Simulation summary

formula	space group	system	method	remark	result	observed
monoclinic Ti3Te7	No. 11	-	r2SCAN+rVV10	-	formation energy from the elements -0.71 eV/atom	-
hexagonal Mn3Ti3GeSi2	No. 189	double counting: fixed, bands: r2scan, kelvin: 600	r2SCAN+DMFT at 600 K with a fixed double counting, paramagnetic	-	PM-state E_gap (DMFT) 0.0 eV; m*/m_band (DMFT) 1.28; γ per formula unit (DMFT) 8.5 mJ/(mol K²); largest screened local moment along one axis from paramagnetic DMFT 0.14 Bohr magnetons; largest unscreened (instantaneous) local moment along one axis within DMFT 1.85 Bohr magnetons	-
monoclinic NbHf2O6	No. 14	-	r2SCAN meta-GGA	-	D_calc 8.19 g cm⁻³; E_hull (compound itself excluded from the hull) 33 meV atom⁻¹; atomisation energy per atom 7.46 eV/atom	-
Ba2Sr2BeO5	Pmc21	-	r2SCAN meta-GGA	-	cell volume per atom 17.1 A^3/atom	-
orthorhombic Al4ZnFeMn9B10	No. 38	-	r2SCAN meta-GGA	-	D_calc 5.76 g cm⁻³; E_hull (compound itself excluded from the hull) 27 meV atom⁻¹; atomisation energy per atom 4.82 eV/atom; N(E_F) 0.36 per eV per atom	-
orthorhombic Ni4Er3Ge4	No. 71	-	r2SCAN meta-GGA	-	D_calc 9.56 g cm⁻³; E_hull (compound itself excluded from the hull) 10 meV atom⁻¹; N(E_F) 0.52 per eV per atom	-
orthorhombic Ta4B3	No. 59	-	r2SCAN meta-GGA	-	D_calc 14.67 g cm⁻³; E_hull (compound itself excluded from the hull) 14 meV atom⁻¹; atomisation energy per atom 7.97 eV/atom; N(E_F) 0.22 per eV per atom	-
MnOs2O6	P42/mnm	-	r2SCAN+U	-	formation energy from the elements -1.45 eV/atom	-
orthorhombic Nb2Zr3Ge3	No. 63	-	r2SCAN meta-GGA	-	net magnetic moment μ 0.00 Bohr magnetons per atom	-
hexagonal ZnSb	No. 194	-	r2SCAN+rVV10	-	computed bandgap energy 0.00 eV	ZnSb (Pbca): band gap 0.5 eV (298 K)
cubic TlFr2Sb	No. 225	-	r2SCAN meta-GGA	-	formation energy from the elements -0.15 eV/atom	-
trigonal TiSrBaF6	No. 156	-	r2SCAN+U	the magnetic order is undecided	net magnetic moment μ 0.22 Bohr magnetons per atom	-
Ta3Si	P42/n	(110) surface	r2SCAN meta-GGA	-	surface energy per unit area 2.43 J/m²	-
Ni2NbSi	P-3m1	-	r2SCAN meta-GGA	-	D_calc 7.95 g cm⁻³; E_hull (compound itself excluded from the hull) 87 meV atom⁻¹; atomisation energy per atom 5.65 eV/atom; N(E_F) 0.78 per eV per atom	-
antiperovskite Mn3NiN	Pm-3m	-	r2SCAN meta-GGA	-	formation energy from the elements -0.36 eV/atom	-
cubic Sm16AsS15	No. 229	-	the Hubbard-I limit (on PBEsol, with multiplets scaled to measurement)	-	4f electron-addition energy relative to the Fermi level 0.40 eV; Hubbard-I lanthanide valency 3	-
trigonal Bi6MnMg10Te2	No. 156	-	r2SCAN+rVV10	-	shear modulus G 15 GPa; elastic modulus (E) 38 GPa	-
orthorhombic ZnLaSiSb	No. 44	-	r2SCAN+rVV10	-	net magnetic moment μ 0.00 Bohr magnetons per atom	-
orthorhombic AuTlO2	No. 63	-	r2SCAN meta-GGA	-	net magnetic moment μ 0.00 Bohr magnetons per atom	-
hexagonal WC	No. 187	-	r2SCAN meta-GGA	-	shear modulus G 297 GPa; elastic modulus (E) 715 GPa	shear modulus 270 GPa (298 K), Young's modulus 720 GPa (298 K)
triclinic ZnB4Sb3	No. 1	-	r2SCAN+rVV10	-	cell volume per atom 17.6 A^3/atom	-
orthorhombic Co2OBr2	No. 70	-	r2SCAN+rVV10	-	D_calc 5.64 g cm⁻³; E_hull (compound itself excluded from the hull) 161 meV atom⁻¹; atomisation energy per atom 3.84 eV/atom	-
hexagonal MoGd2O5	No. 194	-	r2SCAN meta-GGA	-	largest atom-resolved magnetic moment 6.82 Bohr magnetons; saturation magnetisation μ_0M_s 0.00 T; energy advantage of parallel spin alignment over the best alternative arrangement -2 meV per magnetic atom	-
triclinic CaPd2O6Se	No. 2	-	r2SCAN meta-GGA	-	formation energy from the elements -1.18 eV/atom	-